With DFT-PBE, we obtain for RbAu3S2 (C2/m) (-2.25% uniaxial strain along [010], other dimensions held) a strain energy per atom of 7.323 meV/atom and a uniaxial stress (tension positive) of -3.477 GPa.
With DFT-PBE, we obtain for rutile HfO2 (P42/mnm, no. 136) an E − E(P21/c) of 23.72 meV/atom.
Calculations on magnesium zinc oxide (Mg5ZnO6) (C2/m, no. 12) ((001) in-plane biaxial strain of +2%) with HSE06@PBE yield a computed Eg^dir of 5.165 eV.
With RPBE+D3, we obtain for InGaSeTe (R3m, no. 160) ((0001) in-plane biaxial strain of -2.4%) a computed band gap of 0.87 eV.
With DFT (r2SCAN), we obtain for Pb3HfZr2O9 (Cmmm) a mass density of 8.727 g/cc, an average distance from each atom to its closest neighbor of 2.194 angstrom, a unit cell dimension a of 5.863 angstrom, a lattice constant b of 17.69 angstrom, a unit-cell parameter c of 4.134 angstrom and a mean distance between the zirconium site and the 6 closest atoms of 2.081 angstrom.
Calculations on Na4Zn2CS2 (P4/mmm, no. 123) with DFT-PBE yield a computed band gap of 0.00 eV.
Calculations on tetragonal BiFeO3 ((001) in-plane biaxial strain of +1.6%) with PBE+U yield a maximum spin magnetic moment on a single atom of 4.097 μB. As measured, BiFeO3 (R3c) has an ordered moment of 3.9 μB (for Fe, give or take 0.2, including the spin that spreads onto neighbouring oxygen, at 5 K, by inelastic neutron scattering, on a single crystal).
Calculations on Sc2InGaN4 (P2/m) with B3LYP yield a computed band gap of 3.21 eV.
With DFT-PBEsol, we obtain for Ta3Nb2N5 (Amm2) (+1% biaxial strain in the (001) plane) a near-Fermi-level density of states (DOS, window half-width ≈ 0.2 eV) of 0.056 states/eV per atom, a strain energy per atom of 5.130 meV/atom and a mean in-plane stress σ∥ (positive = tensile) of 7.625 GPa.
Calculations on cobalt ruthenium platinum silicide (Co2RuPtSi8) (Pmm2, no. 25) with DFT (r2SCAN) yield an enthalpy of formation of -0.39 eV/atom.
With PET-OMat-S (machine-learned potential), we obtain for Ge2Bi2Se2Te3 (Cm) a lowest zone-center optical phonon frequency (negative if imaginary) of -96.26 1/cm.
With DFT (r2SCAN), we obtain for potassium lithium niobium oxide (KLiNb2O6) (C2, no. 5) ((001) in-plane biaxial strain of +2.4%) a unit cell dimension a of 5.392 angstrom, a lattice constant b of 9.854 angstrom, a unit-cell parameter c of 5.459 angstrom, a mass density of 3.756 g/cc, an average distance from each atom to its closest neighbor of 2.017 angstrom and a minimum distance from Nb to its nearest neighbors of 1.922 angstrom.
With MACE-MPA-0 (machine-learned potential), we obtain for AlB2P2Sb (P3m1, no. 156) a lowest zone-center optical phonon frequency (negative if imaginary) of 88.81 1/cm.
Calculations on an isolated sheet of copper iodide (CuI) (uniaxial strain εyy = +3%, y in-plane and ⊥ shortest lattice vector) with HSEsol yield a computed Eg^dir of 3.366 eV.
With DFT-PBE, we obtain for B2 IrAl (remark: doubtful: the smearing may have much effect on the result) a speed of sound (shear waves, polycrystal) of 2.619 km/s and an elastic Debye temperature θD of 365.0 K.
With DFT (LDA), we obtain for tantalum niobium bismuth oxide (TaNbBi2O10) (Pm, no. 6) a near-Fermi-level density of states (DOS, window half-width ≈ 0.4 eV) of 0.195 states/eV per atom.
Calculations on NbV3O8 (Cmmm) (+6.75% shear strain between [001] and [100]) with PET-OMat-S (machine-learned potential) yield a strain energy per atom of 15.16 meV/atom and a shear stress component of 6.652 GPa.
With PBE+D3(BJ), we obtain for ordered ScTe0.5Se0.5 (P3m1, no. 156) a volume of 23.9 A^3/atom.
With DFT-PBEsol, we obtain for beryllium zinc sulfide (BeZn3S4) (P3m1, no. 156) ((11-20) in-plane biaxial strain of -2%) a volume of 17.6 A^3/atom.
Calculations on KZnP (P63/mmc) with DFT (LDA) yield a computed band gap of 0.69 eV.
With DFT-PBEsol, we obtain for aluminum indium oxide (AlInO3) (R32, no. 155) (constrained to the ScInO3 lattice) an average distance from each atom to its closest neighbor of 2.073 angstrom and a mean distance between the aluminum site and the 6 closest atoms of 2.052 angstrom.
Calculations on titanium lead tantalum oxide (TiPb2TaO6) (Fm-3m, no. 225) with DFT-PBEsol yield an enthalpy of formation of -2.30 eV/atom.
With HSE06@PBE, we obtain for magnesium zinc oxide (Mg2ZnO3) (P-6m2, no. 187) ((0001) in-plane biaxial strain of +0.5%) a computed band gap of 3.66 eV.
Calculations on silver indium gallium sulfide (Ag2InGaS4) (I-4, no. 82) (+5.4% shear deformation between [001] and [100]) with DFT-PBE yield a computed Eg^dir of 0.601 eV.
Calculations on CaTiMoO6 (P312) with LAK yield a computed band gap of 3.10 eV.
With HSE06@PBE, we obtain for lead zinc oxide (Pb3ZnO4) (Cm, no. 8) a computed band gap of 1.59 eV.
Calculations on WMo3Se6Te2 (P3m1, no. 156) (uniaxially strained by -1% along [1-100]) with rev-vdW-DF2 (remark: doubtful) yield an electron band mass of 0.54 m_e.
With DFT-PBEsol, we obtain for cobalt nickel silicide (CoNi4Si10) (C2/m, no. 12) ((001) in-plane biaxial strain of +0.5%) a volume of 12.9 A^3/atom.
With DFT (r2SCAN), we obtain for barium copper phosphide (BaCuP) (P63/mmc, no. 194) (+1% [0001] uniaxial strain, lateral dimensions fixed) a near-Fermi-level density of states (DOS, window half-width ≈ 0.2 eV) of 0.181 states/eV per atom.
With DFT-PBE, we obtain for intermetallic FePtNi2 (Pmm2, no. 25) (uniaxially strained by +1.5% along [100]) a total magnetic moment per atom of 1.19 μ_B/atom.
Calculations on copper zinc tin sulfide (Cu2ZnSnS4) (I-42m, no. 121) (uniaxially strained by -0.8% along [001]) with DFT (LDA) yield a strain energy per atom of 0.214 meV/atom and a uniaxial stress (tension positive) of -0.455 GPa.
With HSE06@PBE, we obtain for CdZn3Se2Te2 (Pm) a computed Eg^dir of 1.416 eV.